Simulation summary

tetragonal BaGeAs2 [#122] (no spin) was studied in PBE, where its formation enthalpy equals -0.6 eV/atom. Within PBEsol, rhombohedral ScSn2NbO6 [#160] is found to have a magnetization M of 0.0 μ_B/atom. trigonal PdTiF6 [#149] was studied in r2SCAN, where its formation enthalpy equals -2.8 eV/atom. monoclinic Ba2LaNbO6 [#12] was studied in PBEsol, where its volume per atom equals 16 Å3/atom. In experiments on it, the volume is 15.61 Å³/atom (300 K, diffraction). NiBi3 [Pnma] (compare: mixture) was studied in LDA, where its V_0 (LDA) equals 24.74 Å3/atom and its E_f (LDA) equals -0.054 eV/atom. Experiment gives NiBi3 (Pnma) a formation enthalpy of -8.001 kJ/mol, or -0.02073 eV/atom (298.15 K, solution calorimetry in liquid Bi). orthorhombic CoF3 [#72] was studied in r2SCAN+U, where its largest altermagnetic splitting between spin-up and spin-down bands equals 0.30 eV, its avg. altermagnetic splitting ΔE_avg equals 0.062 eV and its stabilization energy of the best altermagnetic state over the best non-altermagnetic state equals 59.0 meV per magnetic atom. YCo2 [P63/mmc] was studied in r2SCAN, where its mass density equals 7.31 g cm⁻³, its cohesive energy E_c equals 4.60 eV/atom and its density of states at the Fermi energy equals 0.745 per eV per atom. Within r2SCAN, triclinic Os3Al2Ge3 [#2] is found to have a magnetization M of 0.0 μ_B/atom. cubic Nb6Ni16Ge7 [#225] was studied in r2SCAN, where its formation enthalpy equals -0.4 eV/atom. Within PBE, hexagonal CaAlTiN3 [#186] is found to have a magnetization M of 0.0 μ_B/atom. orthorhombic EuAuAl [#62] was studied in r2SCAN, where its volume per atom equals 22 Å3/atom. Within PBE, orthorhombic ZrNb2B4 [#71] is found to have a magnetization M of 0.0 μ_B/atom. Within r2SCAN, ZrIrP [P63mc] is found to have a magnetization M of 0.0 μ_B/atom. Within r2SCAN, K4CrAgAs2 [Imm2] is found to have a formation enthalpy of -0.4 eV/atom. monoclinic MgAl2S4 [#7] was studied in r2SCAN+rVV10, where its mass density equals 2.24 g cm⁻³, its ΔE vs. competing phases equals 23 meV atom⁻¹ and its cohesive energy E_c equals 4.48 eV/atom. Within r2SCAN, rhombohedral NiP2 [#148] is found to have a formation enthalpy of -0.2 eV/atom. Measurements on NiP2 (C2/c) find a formation enthalpy of -129.3 kJ/mol (298 K, relative to white phosphorus). Within r2SCAN with spin-orbit coupling in second variation, trigonal ScMnBi2 [#164] is found to have a magnetocrystalline anisotropy constant K (r2SCAN) of 2.13 MJ/m³, a magnetic anisotropy energy (MAE) per magnetic atom calculated with the r²SCAN functional of 1.380 meV and an orbital moment m_L of the most magnetic atom calculated with r²SCAN of 0.059 μB. monoclinic Li3TiCl6 [#12] was studied in r2SCAN, where its magnetization M equals 0.0 μ_B/atom. orthorhombic WC [#51] was studied in PBE, where its magnetization M equals 0.0 μ_B/atom. Within r2SCAN, monoclinic LiBe6H13 [#15] is found to have a computed direct band gap of 5.03 eV. triclinic PdSe6Br2 [#2] was studied in r2SCAN+rVV10, where its formation enthalpy equals -0.2 eV/atom. Within r2SCAN, SrPtBi [Pnma] is found to have a volume per atom of 26 Å3/atom. Within r2SCAN, Co3Si [Fm-3m] is found to have a mass density of 7.99 g cm⁻³, a cohesive energy E_c of 4.95 eV/atom and a density of states at the Fermi energy of 0.703 per eV per atom. hexagonal TaCoOs [#194] was studied in r2SCAN, where its formation enthalpy equals -0.2 eV/atom. Ba3Bi2O7 [I4/mmm] was studied in r2SCAN, where its shear modulus G equals 52 GPa and its elastic modulus equals 133 GPa. Within r2SCAN+U, monoclinic Ni4CoO8 [#12] is found to have a formation enthalpy of -0.9 eV/atom. Within r2SCAN, monoclinic NaLaNbMoO6 [#4] is found to have a volume per atom of 13 Å3/atom. FrRa2SbBr2 [P63/mmc] was studied in r2SCAN+rVV10, where its formation enthalpy equals -1.8 eV/atom. Within r2SCAN+rVV10, orthorhombic RbInTeSe [#44] is found to have a volume per atom of 34 Å3/atom. Ba2ScTaS6 [P-3m1] was studied in HSE06, where its computed VBM–CBM gap equals 0.6 eV. Within r2SCAN, hexagonal Na3Bi [P63/mmc] is found to have a mass density of 3.76 g cm⁻³ and a cohesive energy E_c of 1.89 eV/atom. Experimentally, it has a density of 3.7 g/cm³ (hexagonal, calculated density). Within r2SCAN, MgSiO3 majorite is found to have a magnetization M of 0.0 μ_B/atom.